First-principles data

hafnium zirconium silicide (HfZrSi₂) (P4/mmm), +3% uniaxial deformation along [100] / DFT-PBEsol / density of states within about 0.2 eV of the Fermi level: 0.239 states/eV per atom / mean Fermi velocity: 3.973 10⁵ m/s / energy relative to the unstrained cell: 3.967 meV/atom / uniaxial stress, positive in tension: 1.903 GPa
chromium titanium hafnium nitride (CrTi₂HfN₄) (Cmmm), +1% uniaxial deformation along [010] / DFT-PBEsol / net moment: 0.1 μB per atom
MgPd6Al (P4/mmm) / DFT-HSE06 / energy of formation: -0.7 eV per atom
Sn₃S₂Se₂Te₂ (P3̄m1), ordered P3m1 structure with 17% unlike-atom pairs / PET-OMat-S (machine-learned potential) (remark: doubtful: it includes the strain energy of another functional's geometry) / energy of formation: -0.2 eV per atom
Fe₂Co₃PdNi₂ intermetallic (Cmmm) / DFT-r2SCAN / net moment: 1.6 μB per atom
PtAgCuAl intermetallic (Pmmm) / EAM (force field) (remark: doubtful: it relaxed to a cell whose proportions differ from the given one's by over 8%) / shear modulus (Hill average): 52.49 GPa / Young's modulus (Hill average): 140.2 GPa / Poisson's ratio (Hill average): 0.336 / longitudinal speed of sound in a polycrystal: 4.357 km/s / transverse speed of sound in a polycrystal: 2.167 km/s / elastic Debye temperature: 296.1 K
tantalum molybdenum selenide (TaMo₂Se₆) (Cm) / DFT (LDA) / computed band gap: 0.0 eV
NbWMo₄ intermetallic (Cmmm) / SevenNet-0 (machine-learned potential) / lowest optical phonon at the zone centre (negative if imaginary): 44.98 cm⁻¹
magnesium molybdenum oxide (Mg₃MoO₆) (C2/m) / DFT (LDA) (remark: doubtful: it includes the strain energy of another functional's geometry) / energy of formation: -2.8 eV per atom
tungsten niobium chromium nitride (WNb₂Cr₂N₅) (Imm2) / DFT-r2SCAN / density of states within about 0.2 eV of the Fermi level: 0.337 states/eV per atom / spin polarisation near the Fermi level: -3.85 % / largest spin moment on one atom: 2.653 μB
GeHf2C2Sn (I-4m2) / DFT-PBEsol / density of states within about 0.2 eV of the Fermi level: 0.458 states/eV per atom
radium zinc phosphide (RaZn₂P₂) (P3̄m1) / DFT-HSE06 / computed band gap: 1.2 eV
strontium manganese tungsten oxide (Sr₂MnWO₆) (P2₁/c), (100)-plane biaxial strain: +2.4% / PBEsol+DMFT (remark: not the ground state) / largest lasting moment of a d shell in the paramagnet: 4.817 μB / largest instantaneous moment of a d shell: 4.835 μB
CClN (Pmmn), at 3 GPa / r2SCAN+D3(BJ) / volume: 16 Å³ per atom [experimental value: CClN (Pmmn) at ambient pressure: volume = 21.63 Å³/atom (diffraction)]
Ti₃Pt₄Bi₄ intermetallic (I4̄2m) / PET-OMAD-S (machine-learned potential) (remark: without LO-TO splitting) / top optical phonon: 245 cm⁻¹
Pb3CdTe4 (R-3m) / DFT-PBEsol / elastic constant C33: 65.42 GPa / elastic constant C44: 24.38 GPa / Poisson's ratio (Hill average): 0.322 / longitudinal speed of sound in a polycrystal: 2.996 km/s / transverse speed of sound in a polycrystal: 1.536 km/s / elastic Debye temperature: 161.9 K
CuAl3As2Se2 (P-4m2) / SCAN+rVV10 / volume: 22 Å³ per atom
RhSn2 (Pnma), +1.8% shear strain between [001] and [100] / DFT-r2SCAN / density of states within about 0.4 eV of the Fermi level: 0.442 states/eV per atom / energy relative to the unstrained cell: 0.933 meV/atom / shear stress: 0.784 GPa
Ba₂GeO₂S₂ (P2₁/m) / DFT-r2SCAN (remark: doubtful) / hole mass (harmonic mean over directions): 1.097 m_e
PtPd₂Au intermetallic (P4/mmm), +3% biaxial strain parallel to (001), zero out-of-plane strain / HSE12s+SOC / computed band gap: 0.0 eV
potassium gold phosphide (KAu₂P) (I4̄2d), +1.5% biaxial strain parallel to (001), zero out-of-plane strain / DFT-r2SCAN / mean electron mass: 0.17 electron masses
yttrium iridium boride (YIr₂B₂) (Fddd) / DFT-r2SCAN / volume: 15 Å³ per atom [experimental value: volume = 14.40 Å³/atom (diffraction)]
MoCo₂Pt intermetallic (P4/mmm) / DFT-r2SCAN / longitudinal speed of sound in a polycrystal: 5.381 km/s / transverse speed of sound in a polycrystal: 2.929 km/s / elastic Debye temperature: 414.5 K
CuNbO3 (P21/c), +2% biaxial strain in the (001) plane / HSE12s / computed band gap: 2.2 eV [experimental value: unstrained CuNbO3 (C2/m): band gap = 1.89 eV (powder, diffuse reflectance)]
Rb₃LiAg₂Bi₂ intermetallic (Pm) / PET-OMat-S (machine-learned potential) / volume: 38 Å³ per atom
La₂S₂HF (P6̄m2) / PET-MAD-S 1.6+D3(BJ) (machine-learned potential) / volume: 19 Å³ per atom
potassium palladium mercury chloride (K₂PdHg₂Cl₈) (C2/m) / DFT-r2SCAN / energy of formation: -1.3 eV per atom
AuInO2 (R-3m) / DFT-PBEsol / lowest optical phonon at the zone centre (negative if imaginary): 96.00 cm⁻¹
Pb₃SeO₆ (R3̄) / DFT-PBEsol / lowest optical phonon at the zone centre (negative if imaginary): 75.14 cm⁻¹
GdNiBi₂ intermetallic (P4/nmm) / PBEsol+SOC / density of states within about 0.2 eV of the Fermi level: 0.758 states/eV per atom / largest spin moment on one atom: 6.711 μB / largest orbital moment on one atom, in size: 0.093 μB
YZr₈ intermetallic (P6/mmm) / DFT-PBEsol / lowest optical phonon at the zone centre (negative if imaginary): 81.82 cm⁻¹
lutetium scandium niobium silicide (LuScNb₂Si₂) (P4mm) / DFT-r2SCAN / lattice constant a: 3.935 Å / lattice constant c: 7.434 Å / density: 6.663 g/cm³ / mean distance to the nearest neighbour: 2.776 Å